Within PET-MAD-S 1.6 (machine-learned potential), Ta6InBi (Pm-3, cubic) (remark: doubtful: the cell is unstable against strain in DFT) is found to have a Voigt–Reuss–Hill shear modulus of 66.01 GPa, an E_Hill of 174.2 GPa, a C11 of 316.5 GPa, a C12 of 82.92 GPa, a C44 of 44.17 GPa and a polycrystalline Poisson's ratio ν (Hill average) of 0.319.
Within LDA (VWN), ordered Sr0.5Ca0.5AuGa (P-3m1, trigonal) (remark: doubtful: the k-mesh, or the interpolation on it, may be too coarse) is found to have a DOS within ~0.2 eV of EF of 0.584 states/eV per atom.
MgFePdPt (Pmma, orthorhombic) (ordered Pmma structure with 100% unlike-atom pairs) was studied in TM (remark: doubtful: it includes the strain energy of another functional's geometry), where its configurational energy (Pmmm ordering taken as zero) equals -5.418 meV/atom.
Within DFT-PBEsol, Sc2Ni3Cu3 (R32, rhombohedral) is found to have an average volume per atom of 13 Å^3/atom.
Li3AcBi2 (P-3m1, trigonal) was studied in N12-SX, where its calculated minimum direct energy gap equals 0.956 eV and its hole conductivity effective mass (directional harmonic mean) equals 0.168 m0.
ordered Ta0.375Nb0.625N (P-6m2, hexagonal) (ordered P-6m2 structure with 6% unlike-atom pairs) was studied in DFT-PBEsol, where its formation energy equals -1.4 eV atom⁻¹.
Within r2SCAN+D3(BJ), thiourea phase V (CH4N2S) is found to have an average volume per atom of 10 Å^3/atom. In experiments on it, the volume is 11.27 Å³/atom (diffraction).
Al6Se5S (P3m1, trigonal) (pressurized to 0.5 GPa) was studied in HSE06+D3, where its relative volume change equals -2.321 %.
TaAu5 (P-62m, hexagonal) was studied in PET-OMat-S (machine-learned potential), where its wavenumber of the lowest-lying optical phonon at the Brillouin zone centre (negative if imaginary) equals 52.80 cm-1.
Zr3Ru3Ge2Si (P-62m, hexagonal) was studied in DFT-HSE06, where its average volume per atom equals 16 Å^3/atom.
RuBi2O6 (C2/m, monoclinic) was studied in SevenNet-0 (machine-learned potential), where its wavenumber of the lowest-lying optical phonon at the Brillouin zone centre (negative if imaginary) equals 35.49 cm-1.
Within DFT-r2SCAN, Cu3AuAg2Zn8 (Pm, monoclinic) (pressurized to 10 GPa) is found to have a calculated energy gap of 0.0 eV.
Rh5Fe (P4/mmm, tetragonal) (pressurized to 5 GPa) was studied in DFT-PBEsol (remark: not the ground state), where its lattice parameter a equals 2.649 Å, its c lattice constant equals 11.03 Å, its crystal density equals 12.24 g/cm3, its average nearest-neighbour interatomic distance equals 2.600 Å, its shortest Fe–X distance (X in the first shell) equals 2.551 Å and its longest center-to-vertex distance in the Fe coordination polyhedron equals 2.649 Å.
Within MACE-MPA-0 (machine-learned potential), CeIrCoSi2 (I-4m2) is found to have a formation energy of -0.9 eV atom⁻¹.
Within PET-MAD-S 1.6+D3(BJ) (machine-learned potential), Li3AgCl4 (R3m, rhombohedral) is found to have a wavenumber of the lowest-lying optical phonon at the Brillouin zone centre (negative if imaginary) of 20.24 cm-1.
Within DFT-PBEsol, La6GeTe3S2 (C2/m) (-1.2% uniaxial strain along [010]) is found to have a DOS within ~0.4 eV of EF of 0.475 states/eV per atom, a strain energy of 0.849 meV/atom and a uniaxial stress (+ tensile, − compressive) of -0.793 GPa.
C3H12AlN (R3m) (at 1 GPa) was studied in optB88-vdW, where its calculated energy gap equals 5.5 eV.
NaCu2AsSe4 (P-42m, tetragonal) (in the unit cell of AgCu2AsSe4) was studied in DFT-PBEsol, where its average nearest-neighbour interatomic distance equals 2.494 Å and its average distance from the Na site to its 6 nearest neighbors equals 2.793 Å.
In3Al3As2Sb4 (P3m1, trigonal) was studied in DFT-PBEsol, where its formation energy equals -0.1 eV atom⁻¹.
Ru4Co (Immm) was studied in PET-OMat-S (machine-learned potential), where its wavenumber of the lowest-lying optical phonon at the Brillouin zone centre (negative if imaginary) equals 122.8 cm-1.
Within GW (G0W0@r2SCAN), inverse perovskite Ca3SnO (biaxially strained by +1.5% in the (110) plane) is found to have a calculated energy gap of 0.8 eV.
Within DFT-r2SCAN, Ir7Hg (Fm-3m) is found to have a vL (polycrystal) of 5.016 km/s, a polycrystalline shear wave velocity of 2.742 km/s and a θD^el of 369.6 K.
Within TM, TaNiGa (P-62m, hexagonal) (biaxially strained by -2% in the (0001) plane) is found to have a DOS within ~0.2 eV of EF of 0.403 states/eV per atom.
Ca4AgSnN2 (Amm2, orthorhombic) was studied in PET-OMAD-S (machine-learned potential), where its wavenumber of the lowest-lying optical phonon at the Brillouin zone centre (negative if imaginary) equals 64.66 cm-1.